- wurtzite beryllium selenide: HSE06 calculated band gap 4.09 eV; vs lab value: BeSe (F-43m): band gap = 4.2 eV
- lead(IV) oxide (P-3m1, No. 164): r²SCAN+rVV10 calculated band gap 0.52 eV; vs lab value: PbO2 (β, P42/mnm): optical gap = 1.7 eV
- beta-strontium uranate: DD-r²SCANH with spin-orbit coupling calculated band gap 4.27 eV
- LuTa3O9 (P2_1/m, No. 11): HSE06 calculated band gap 4.98 eV
- Bi15CuTi15MoO56 (P1, No. 1): r²SCAN calculated band gap 0.85 eV
- Mg12Cd2SnTe16 (Imm2, No. 44): r²SCAN+rVV10 calculated band gap 0.87 eV
- TiGeO4 (P2/c, No. 13): DD-r²SCANH with spin-orbit coupling calculated band gap 4.39 eV
- BaRh2Sb2 (C2/c): r²SCAN+rVV10 calculated band gap 0.00 eV
- chalcopyrite AIS (I-42d, No. 122): PBE0 calculated band gap 2.17 eV; vs lab value: band gap = 1.91 eV (chalcopyrite, 300 K, direct, photoconductivity)
- SiB12C2 (Cm): HSE06 calculated band gap 3.27 eV
- SrPb2NdGaTi3O12 (P1): HSE06 (remark: 4f levels left out) calculated band gap 3.11 eV
- V14SiCH3Se28 (P3, No. 143): r²SCAN+rVV10 calculated band gap 0.00 eV
- CaMnGaO4 (Pmc2_1, No. 26): r²SCAN+U calculated band gap 0.80 eV
- GdCu18In9Ga8O36 (P-3m1, No. 164): HSE06 calculated band gap 1.90 eV
- Mg18GeSe6S13 (R-3, No. 148): DD-RSH-CAM with spin-orbit coupling calculated band gap 3.12 eV
- cobalt monogermanide (Pnma, No. 62): HSE06 calculated band gap 1.15 eV; vs lab value: CoGe (P213): band gap = 0 eV (metallic, no gap)
- cuprous sulfide (Cmcm, No. 63): HSE06 calculated band gap 0.59 eV; vs lab value: Cu2S (phase not stated): band gap = 1.2 eV
- scandium vanadate (P2/c, No. 13): r²SCAN+rVV10 calculated band gap 2.20 eV; vs lab value: ScVO4 (I41/amd): optical gap = 3.49 eV (77 K, lowest band of the luminescence excitation spectrum)
- Li4Sr4Sb3As (Pm, No. 6): r²SCAN calculated band gap 1.16 eV
- NaSr2Ti3ON5 (P4/nmm, No. 129): HSE06 calculated band gap 1.77 eV
- HfTi2O6 (C2/m, No. 12): r²SCAN+rVV10 calculated band gap 3.32 eV
- Ba12Zn11PdZr2S28 (P1, No. 1): HSEsol calculated band gap 2.02 eV
- MgHfSi2Te6 (R3): G0W0 with spin-orbit coupling calculated band gap 1.78 eV
- Cs2Li6Sb2Te (R-3m, No. 166): r²SCAN+rVV10 calculated band gap 0.64 eV